DFT results

Formula	Symmetry	Case	Functional	Calculated Eg^dir [eV]	experiment
cubic CaZrO3	Pm-3m	on the lattice of SrZrO3	HSE06@PBE	5.565	-
InGa2BN4	P3m1	-	GW (G0W0@PBE)	1.655	-
ordered Ge0.5Si0.5O2	No. 65	uniaxial strain ∥ [010]: +1%	GW (G0W0@LDA)	5.370	-
rutile GeO2	P42/mnm	+4.5% shear strain between [110] and [001]	LDA (VWN)	1.096	unstrained GeO2 (rutile, P42/mnm): band gap = 4.68 eV (10 K, optical absorption)
Y2OTe2	P-6m2	+2% uniaxial strain along [0001]	GGA-PBE	0.681	-
Cs2PbSnCl6	P4/m	-	HSE06@PBE	1.946	-
monoclinic strontium carbide	-	ε = -3% along [001], all other strain components zero	PBE0@PBE	4.547	-
HfNF	No. 2	+2% equibiaxial strain in (001), other strain components zero	HSE06@PBE	4.250	-
Mg2LaTaO6	No. 148	(0001) in-plane biaxial strain of -2%	GGA-PBEsol	4.387	-
YAl3N4	No. 156	using the ScAl3N4 cell parameters	HSE	3.764	-
Li2PtO2	No. 71	using the Li2NiO2 cell parameters	HSE	2.856	-
calcite-type aluminum orthoborate	-	-	HSE06@PBE	8.112	-